Simulation summary

Within r²SCAN, SrIrV2O8 in P-3m1 is found to have an average volume of strontium atoms by Bader partitioning of 17.6 Å³, an average volume of iridium atoms by Bader partitioning of 11.9 Å³, an average volume of vanadium atoms by Bader partitioning of 7.7 Å³ and an average volume of oxygen atoms by Bader partitioning of 16.0 Å³. Within r2SCAN+rVV10, MoNbTe4 in Pm, #6 is found to have an average volume of niobium atoms by Bader partitioning of 15.5 Å³, an average volume of molybdenum atoms by Bader partitioning of 16.7 Å³ and an average volume of tellurium atoms by Bader partitioning of 31.3 Å³. Ca5Cl12Mn in C2/m, #12 was studied in r2SCAN+U+rVV10, where its average volume of calcium atoms by Bader partitioning equals 13.1 Å³, its average volume of manganese atoms by Bader partitioning equals 11.7 Å³ and its average volume of chlorine atoms by Bader partitioning equals 33.2 Å³. AgSbS2 in P2/c was studied in r²SCAN, where its electron effective mass for density of states calculations equals 1.1 m0, its effective density of states in the conduction band at 300 K equals 2.7e+19 cm⁻³, its ΔE to next CB equals 0.00 eV, its hole effective mass mh* equals 0.58 m0, its valence-band density-of-states effective mass equals 1.4 m0 and its Nv at 300 K equals 4e+19 cm⁻³. Within r²SCAN, As4Pd4Ti3 in I-42m, #121 is found to have a single-crystal elastic constant C11 of 149 GPa, a single-crystal elastic constant C12 of 119 GPa, a single-crystal elastic constant C13 of 115 GPa, a single-crystal elastic constant C33 of 152 GPa, a single-crystal elastic constant C44 of 48.5 GPa and a single-crystal elastic constant C66 of 55.9 GPa. Within r2SCAN+rVV10 shifted to the HSE06 gap, AgCa2LaTe4 in P2/m, #10 is found to have a refractive index (589 nm, 50° from c) of 3.10, a refractive index at 589 nm for light polarized along b of 3.10 and an index of refraction at 30° to the a-axis for a wavelength of 589 nm of 3.15. Measurements on AgBr0.75I0.25 (alloy, Fm-3m) find a band gap of 2.45 eV (4.2 K, analysis of the indirect optical absorption edge). Within r²SCAN, Ag4Br3I in I-42m, #121 is found to have a non-SOC r2SCAN band gap of 1.57 eV. Zr4GaGe3 in Pm was studied in r²SCAN, where its unscreened Drude ħω_p equals 3.08 eV, its lowest principal unscreened plasma frequency equals 2.43 eV, its lowest plasmon excitation energy equals 17.23 eV, its percentage of solar radiation absorbed by an opaque slab equals 48 %, its VLT (10 nm film) equals 27 % and its width of the energy range where the principal components of Re ε differ in sign equals 0.00 eV. VW4Cr5 in P4/mmm was studied in r²SCAN, where its μ0M equals 0.090 T and its degree of spin polarisation at the Fermi energy equals -25 %. GeIn2Li2S6 in Cc, #9 was studied in r²SCAN, where its average volume of lithium atoms by Bader partitioning equals 4.1 Å³, its average volume of indium atoms by Bader partitioning equals 18.1 Å³, its average volume of germanium atoms by Bader partitioning equals 12.1 Å³ and its average volume of sulfur atoms by Bader partitioning equals 32.7 Å³. Within r²SCAN, Mn3RuTi2 in P6_3/mmc, #194 is found to have a bulk resistivity times mean free path along the axis where the product is largest of 36.4 ×10⁻¹⁶ Ω m². FeGa2Pt9 in P4/mmm, #123 was studied in r²SCAN, where its absolute value of the spin moment μS at the Fe site (SOC included) equals 3.62 μB.